formula & space group & method & atomic volume [Å^3/atom] & experiment \\
\hline
Ga3PO7 & No. 160 & LDA & 10.8 & volume = 11.06 Å³/atom (293 K, diffraction) \\
FeCu & P4/mmm & PW91 & 12.0 & - \\
InGa2Sb3 & No. 44 & PET-MAD-S 1.6 (machine-learned potential) & 30.8 & - \\
ordered Hf0.5Zr0.5S2 & No. 12 & PBE+D3(BJ) & 21.7 & - \\
WTiN2 & P-3m1 & SevenNet-0 (machine-learned potential) & 10.0 & - \\
rock-salt PbTe & No. 225 & PET-OMAD-S (machine-learned potential) & 33.4 & volume = 33.73 Å³/atom (diffraction) \\
Pt3Li3ZnSn & Pmm2 & PBEsol & 15.0 & - \\
HfTi2Ta2NbN6 & No. 25 & PET-OMAD-S (machine-learned potential) & 10.3 & - \\